Q: What does AM05 give for Pt8MoCr (space group P4/m, No. 83)?
A: The D(E) averaged from about 0.2 eV below to about 0.2 eV above EF is 1.085 states/eV per atom, the spin polarisation in the vicinity of the Fermi level is 4.44 % and the highest spin moment of any atom is 1.867 Bohr magnetons.

Task: estimate the HISS result for Al2Ti (space group P6_222, No. 180) (at the lattice parameters of TiSi2).
Answer: D(E) averaged from about 0.2 eV below to about 0.2 eV above EF 0.597 states/eV per atom

Q: What does HSE06 give for Ag2YLa (space group Amm2, No. 38)?
A: The D(E) averaged from about 0.2 eV below to about 0.2 eV above EF is 0.779 states/eV per atom and the mean Fermi speed is 3.401 10⁵ m/s.

Task: estimate the PBEsol result for Si5C (space group I-4m2, No. 119) (P = 5 GPa).
Answer: D(E) averaged from about 0.2 eV below to about 0.2 eV above EF 0.074 states/eV per atom

Q: What does SCAN give for WTa2CB2 (space group Amm2, No. 38)?
A: The D(E) averaged from about 0.2 eV below to about 0.2 eV above EF is 0.508 states/eV per atom.

Q: What does optB88-vdW give for MgAu2ZnIn (space group P3m1)?
A: The D(E) averaged from about 0.2 eV below to about 0.2 eV above EF is 0.258 states/eV per atom.

Task: estimate the PBEsol result for GaZn2AgSr (space group Imm2, No. 44) (at the lattice parameters of SrMgZn2Ga).
Answer: D(E) averaged from about 0.2 eV below to about 0.2 eV above EF 0.529 states/eV per atom, ħω_p (directional average) 6.023 eV and ρ0λ averaged over transport directions 10.69 10⁻¹⁶ Ω m²

Q: What does PBEsol give for W (space group Im-3m) (+2.25% uniaxial strain along [110], other dimensions held)?
A: The D(E) averaged from about 0.2 eV below to about 0.2 eV above EF is 0.471 states/eV per atom, the mean Fermi speed is 8.016 10⁵ m/s, the ħω_p (directional average) is 7.577 eV, the ρ0λ averaged over transport directions is 8.200 10⁻¹⁶ Ω m², the strain energy per atom is 12.22 meV per atom and the applied uniaxial stress (σ > 0 for tension) is 10.76 GPa.
When W (Im-3m) is measured, the product of resistivity and mean free path is 10.1 10⁻¹⁶ Ω m² (film, by Fuchs' model, Fuchs-Sondheimer fit of resistivity against thickness). When unstrained W (Im-3m) is measured, the plasma energy is 7 eV (infrared surface-wave interferometry).